Calculated properties

According to PBEsol, hexagonal OSr in P6₃/mmc (initially wurtzite) has a bulk modulus B_0 of 76 GPa. Experimentally, OSr (Fm-3m) has a bulk modulus of 91.3 GPa (powder). At the PET-OMat-S (machine-learned potential) level, tetragonal ordered CdS₀.₂Te₀.₈ in I4̄ shows a lowest q = 0 optical phonon frequency ν_opt (minus sign if imaginary) of 40.43 cm^-1. At the HSE06 level, rhombohedral B₆Nb₂W in R3̄m shows a bulk modulus B_0 of 313 GPa. According to PBEsol, orthorhombic KTe in Pbam has a lowest q = 0 optical phonon frequency ν_opt (minus sign if imaginary) of 16.01 cm^-1. According to LDA, tetragonal NbW in P4₂/mmc has a near-Fermi-level density of states (DOS, window half-width ≈ 0.2 eV) of 0.957 states/eV per atom. According to r2SCAN, rhombohedral ordered GaTe₀.₅Se₀.₅ in R3̄m has an average volume per atom of 22.8 Å³ per atom. According to LDA, orthorhombic AlSi₂Y₂ in Immm (ε_biax = +0.5% in the (001) plane) has an average volume per atom of 19.4 Å³ per atom. When unstrained AlSi2Y2 (Immm) is measured, the volume is 20.17 Å³/atom (diffraction). At the PBEsol level, Hf2AsP in R3m shows a bulk modulus B_0 of 145 GPa.